Simulation summary

## P₂S₃ (P2₁/c)
PBE+D3(BJ) results
calculated density: 2.435 g cm⁻³
mean distance to the closest neighbouring atom: 2.136 Å
length of lattice vector a: 5.206 Å
length of lattice vector b: 12.83 Å
c-axis lattice parameter: 8.017 Å
interaxial angle β in the conventional cell: 126.3 °

## KF (Fm-3m)
r2SCAN results
atomic volume: 18.8 Å³/atom
measured: volume = 19.11 Å³/atom (diffraction)

## ordered Ge₂.₅Si₀.₅N₄ (R3̄m)
mBJ results
hole eff. mass (directional harmonic avg.): 0.866 m_e

## KAs (P2₁2₁2₁), 3 GPa
PBEsol results
length of lattice vector a: 6.213 Å
length of lattice vector b: 6.292 Å
c-axis lattice parameter: 11.07 Å
calculated density: 3.501 g cm⁻³
mean distance to the closest neighbouring atom: 2.788 Å
average K-site bond length (first coordination sphere): 3.267 Å
measured: KAs (P212121): a = 6.425, b = 6.681, c = 11.602 Å (293 K, diffraction, on the paper's own axes)

## Sb₂SeTe₂ (R3m), +2% [112̄0] uniaxial strain
vdW-DF-cx results
remark: doubtful: the gap is so narrow that the bands may be crossed or inverted
calculated VBM–CBM gap: 0.14 eV
measured: unstrained Sb2SeTe2 (alloy, R-3m): band gap = 0.38 eV (4.2 K, infrared transmission)

## HfMg₂GeO₆ (R3)
PBE0@PBE results
calculated VBM–CBM gap: 6.47 eV

## Ni₃CoSi₈ (C2/m), +1% [010] uniaxial strain
PET-MAD-S 1.6 (machine-learned potential) results
atomic volume: 12.8 Å³/atom

## Zn₅CdO₆ (P3m1), (0001) plane strained biaxially by +0.5%
PBE results
atomic volume: 13.2 Å³/atom

## Nb2TaCo3 (Cm)
r2SCAN results
DOS within ~0.4 eV of E_F: 0.941 states/eV per atom

## Ni₉PdFeMn (Amm2)
PET-OMat-S (machine-learned potential) results
Hill-averaged shear modulus G_H: 85.36 GPa
E_Hill: 221.5 GPa

## TiSiC₂ (P3m1)
LDA results
calculated VBM–CBM gap: 0.00 eV

## AuO2 (R-3m)
r²SCAN+rVV10 results
DOS within ~0.2 eV of E_F: 0.730 states/eV per atom
average v_F: 2.439 10⁵ m/s
ΔE vs. Fmmm (form 1): -114.4 meV per atom

## Ag₂AuPd (Pmm2), (001) plane strained biaxially by -1%
PBEsol results
length of lattice vector a: 2.804 Å
length of lattice vector b: 4.634 Å
c-axis lattice parameter: 4.911 Å
calculated density: 13.51 g cm⁻³
mean distance to the closest neighbouring atom: 2.802 Å
minimum first-shell distance around Au: 2.804 Å

## VNbO₄ (Cmmm), (001) plane strained biaxially by +2.25%
PBEsol results
remark: not the ground state
calculated VBM–CBM gap: 0.00 eV

## VNi2 (I4/mmm)
WC results
DOS within ~0.2 eV of E_F: 0.759 states/eV per atom
average v_F: 2.354 10⁵ m/s

## SnFe₄Ti₂C (P4/mmm), 10 GPa
r2SCAN results
electronic density of states at the Fermi level N(E_F): 0.099 states/eV per atom

## TiO2(B) (C2/m), at 4 GPa
PBE results
remark: without LO-TO splitting
highest phonon wavenumber at q = 0 (without LO–TO splitting): 840 cm^-1
measured: TiO2 (C2/m): highest zone-centre phonon = 857 cm⁻¹ (nanostructure, Raman spectroscopy)

## InGaBN3 (Cm)
PET-OMAD-S+D3(BJ) (machine-learned potential) results
Hill-averaged shear modulus G_H: 62.23 GPa
E_Hill: 169.3 GPa
Voigt-Reuss-Hill Poisson ratio ν_VRH: 0.360
longitudinal sound velocity v_l (polycrystalline): 6.652 km/s
isotropic aggregate V_S: 3.109 km/s
Debye temperature derived from elastic moduli: 480.4 K

## Al₄Ba (I4/mmm), 2 GPa
PET-MAD-S 1.6 (machine-learned potential) results
atomic volume: 22.8 Å³/atom

## ReTe₂ (Pa3̄)
LDA results
E_f: 0.18 eV/atom

## SnNiCuAg (F4̄3m), (001) plane strained biaxially by +1%
PBE results
remark: doubtful
direction-averaged in-plane stress σ_ip (positive for tension): 0.511 GPa

## WAsBr, 2D slab, strained +0.5% along both in-plane axes
PW91 results
remark: doubtful
DOS within ~0.2 eV of E_F: 0.226 states/eV per atom

## CdSb-type ZnSb, +1% [100] uniaxial strain
PBEsol results
energy difference ΔE with respect to the unstrained lattice: 0.569 meV per atom
σ_uniaxial (tensile > 0): 0.758 GPa

## AlBAsSb (R3m), (0001) plane strained biaxially by +1.5%
PBE results
DOS within ~0.2 eV of E_F: 0.158 states/eV per atom
average v_F: 3.684 10⁵ m/s
energy difference ΔE with respect to the unstrained lattice: 2.713 meV per atom
direction-averaged in-plane stress σ_ip (positive for tension): 1.374 GPa